Computed values

Cs2Ge2Br3I3 (Cm) by GW (G₀W₀@PBEsol) => calculated E_gap 0.93 eV
rhombohedral LiNaSb2F12 (R-3m, No. 166) by HSE06@PBE => calculated E_gap 7.39 eV
rhombohedral Al4InSb5 (R3m, No. 160) by AM05 => calculated E_gap 0.86 eV
WMoS3Te (P3m1), +1% biaxial strain in the (0001) plane by PBE0@PBE (remark: doubtful: the step to a band edge, which was taken from another method's bands, may not hold here) => calculated E_gap 1.52 eV
cubic diamond (carbon), uniaxial [001] strain of -3% by vdW-DF-cx => calculated E_gap 3.32 eV; vs experiment: unstrained C (diamond, Fd-3m): band gap = 5.48 eV (0 K)
trigonal SnHfSSe3 (P3m1, No. 156), under biaxial strain of +3% in the (0001) plane by HSE06@PBE => calculated E_gap 1.17 eV
orthorhombic In6P5As (C222, No. 21), under biaxial strain of +3% in the (001) plane by HSE06@PBE => calculated E_gap 0.81 eV
Ga4PAs3 (Pmm2) by PBE0 => calculated E_gap 2.40 eV; vs experiment: Ga4PAs3 (alloy, F-43m): band gap = 1.72 eV (film, photoluminescence)